Simulation summary

Compound, Symmetry, Case, Functional, Remark, Volume per atom [A^3/atom], lab value
C₁₃H₆Cl₂N₃O₂, P2₁/c, -, r²SCAN+D3(BJ), -, 11.8, "volume 12.42 Å³/atom (293 K, diffraction)"
In₂Ga₅P₆Sb, R3m, +2.25% biaxial strain in the (0001) plane, HSE06, -, 23.8, -
FeAu2Ga, Fm-3m, -, r2SCAN, not the ground state, 15.8, -
L12 TiCo3, Pm-3m, +1.6% uniaxial strain along [111], CHGNet 0.3.0 (machine-learned potential), -, 11.7, unstrained TiCo3 (Pm-3m): volume 11.38 Å³/atom (diffraction)
A15 V₃Au, -, -0.5% uniaxial strain along [001], r2SCAN, -, 14.2, unstrained V3Au (Pm-3m): volume 15.57 Å³/atom (diffraction)
YSc₄N₅, R3̄m, +1% uniaxial strain along [1-100], PBEsol, -, 11.9, -
C₂₂H₁₂Se₄, P1̄, -, PET-OMat-S+D3(BJ) (machine-learned potential), -, 11.3, -
Co₂PdSiO₄, Fmm2, -, r2SCAN, -, 11.7, -
BeHgZn₃S₅, Imm2, -, PET-OMAD-S (machine-learned potential), -, 19.2, -
TaTi2Se4Te2, P3m1, -, r²SCAN+D3(BJ), -, 24.5, -
NaBaHgBi, F4̄3m, +1% biaxial strain in the (111) plane, HSE06, -, 34.2, -
antiperovskite Sr₃GeO, Pnma, +1.2% uniaxial strain along [010], PBEsol, -, 25.4, unstrained Sr3GeO (Pnma): volume 25.73 Å³/atom (diffraction)
CuAg₆Sb₂, P6̄2m, -, SG4, -, 18.8, -
KSeO₄, P1̄, -, PBEsol, -, 17.5, -
YAuPd4, F-43m, -, PET-OMat-S (machine-learned potential), -, 17.7, -
MgSc₂O, R3̄m, -, r²SCAN+rVV10, -, 17.1, -
wurtzite CdSe, -, -, CHGNet 0.3.0 (machine-learned potential), -, 30.0, volume 28.05 Å³/atom (diffraction)
LuAgSSe, C2/m, -, PBEsol, -, 22.9, -
Y₂WO₆, C2/m, -, PET-MAD-S 1.6 (machine-learned potential), -, 13.0, Y2WO6 (P212121): volume 12.98 Å³/atom (diffraction)
Cs₃TaSe₄, I4̄2m, -, PET-OMAD-S (machine-learned potential), -, 48.9, -
MnCo, Pm-3m, -, r2SCAN, -, 11.6, -
Mo₄CoGaS₈, F4̄3m, -, PBEsol, -, 16.8, -
Na₃Al₃Ga₂N₆, P6̄, -, SevenNet-l3i5 (machine-learned potential), -, 12.5, -
chalcopyrite CuInS₂, I4̄2d, at 4.5 GPa, PBEsol, -, 19.8, CuInS2 (I-42d) at ambient pressure: volume 21.20 Å³/atom (diffraction)
Ga₄N₃P, Amm2, -, r2SCAN, -, 13.5, -
Pt2NiAg3, C2/m, -, HSE06, -, 15.4, -
Ti₂Ta₂Se₇Te, Pm, -2% biaxial strain in the (001) plane, rev-vdW-DF2, -, 21.8, -
Cs₆AgAuO₂, P6̄m2, -, HSE06, -, 42.4, -
Ga₃Al₂P₄As, R3m, +1.5% biaxial strain in the (0001) plane, r2SCAN, -, 21.3, -
C₂₀H₁₀N₂, P1̄, -, r²SCAN+D3(BJ), -, 9.9, "volume 10.24 Å³/atom (100 K, diffraction)"
RuBi₆O₁₂, R3̄, -, CHGNet 0.3.0 (machine-learned potential), -, 15.6, -
In₄Pb, P3̄m1, -, PBEsol, -, 26.4, -